Simulation summary

Task: estimate the r²SCAN+rVV10 result for tetragonal CaSb₂O₆ (space group P4₂/mnm, tetragonal).
Answer: average volume per atom 12.3 A^3/atom
Experimentally, CaSb2O6 (P-31m) has a volume of 13.27 Å³/atom (294 K, diffraction).

Q: What does r2SCAN give for Ni3AlO6 (space group P-3m1)?
A: The average volume per atom is 9.8 A^3/atom.

Q: What does r2SCAN give for tetragonal Ti₂CoNi (space group P4/mmm, tetragonal)?
A: The average volume per atom is 13.4 A^3/atom.

Q: What does r²SCAN+rVV10 give for cubic RhAsS (space group P2₁3, cubic)?
A: The average volume per atom is 16.2 A^3/atom.

Task: estimate the r²SCAN+rVV10 result for orthorhombic Ca₅Ga₂As₆ (space group Pbam, orthorhombic).
Answer: average volume per atom 23.5 A^3/atom
In the lab, it shows a volume of 23.90 Å³/atom (diffraction).

Task: estimate the r²SCAN+rVV10 result for tetragonal ordered Cd₀.₂Zn₀.₈Te (space group I4̄, tetragonal).
Answer: average volume per atom 29.3 A^3/atom

Q: What does r²SCANh give for rhombohedral Mg₂ZrSn(SO₄)₆ (space group R3, rhombohedral)?
A: The average volume per atom is 13.8 A^3/atom.

Task: estimate the r2SCAN result for cubic TiW (space group Fd3̄m, cubic).
Answer: average volume per atom 16.1 A^3/atom